| Formula | Space group | System | measured | Theory | Remark | Calculated bandgap energy [eV] |
|---|---|---|---|---|---|---|
| (100) monoclinic TlFeSe$_{2}$ surface | C2/m | thickness t = 15.4 Å | bulk TlFeSe2 (C2/m): band gap 0.68 eV (electrical conductivity vs temperature) | HSE06 hybrid DFT | not the ground state; doubtful | 0.0 |
| orthorhombic Zr$_{2}$VGe$_{6}$ | C222 | - | - | HSE06 hybrid DFT | - | 0.0 |
| (11-20) rhombohedral InAl$_{3}$As$_{2}$Sb$_{2}$ surface | R3m | thickness t = 4.3 Å | - | r²SCAN+D3(BJ)-ATM | - | 1.9 |
| (110) orthorhombic SnGe$_{2}$ surface | Imma | 9.9 Å thick hydrogen-passivated film | - | vdW-DF3-opt2 | - | 0.9 |
| orthorhombic Fr$_{2}$Ni$_{3}$Te$_{4}$ | Fmmm | - | - | r²SCAN+rVV10 | - | 0.6 |
| monoclinic Ca$_{2}$PbBr$_{6}$ | C2/m | two-dimensional (2D) nanosheet, 1-layer | - | HISS+SOC | - | 4.2 |
| (11-20) trigonal HgGeS surface | P3m1 | thickness t = 7.1 Å | - | r2SCAN meta-GGA | - | 1.4 |
| Ba2PoMnO6 | Fm-3m | (110) surface, 11.6 Å film | - | HSE12 | not the ground state | 1.9 |
| (010) orthorhombic SrSn$_{2}$Te$_{3}$ surface | Immm | thickness t = 9.6 Å | - | HSEsol | - | 1.1 |
| (10-10) hexagonal Hf$_{2}$NiAsP surface | P6$_{3}$/mmc | thickness t = 13.0 Å | - | HSE06 hybrid DFT | - | 0.0 |
| (100) tetragonal MgMnCu$_{2}$S$_{4}$ surface | I-42m | thickness t = 13.3 Å | - | HSE06 hybrid DFT | - | 0.0 |
| (110) cubic YbB$_{6}$ surface | Pm-3m | thickness t = 8.7 Å | bulk YbB6 (cubic hexaboride (CsCl-type arrangement), Pm-3m): band gap 0.32 eV (single crystal, 30 K, ARPES with K-dosing and non-parabolic dispersion fits) | N12 | 4f levels left out | 0.0 |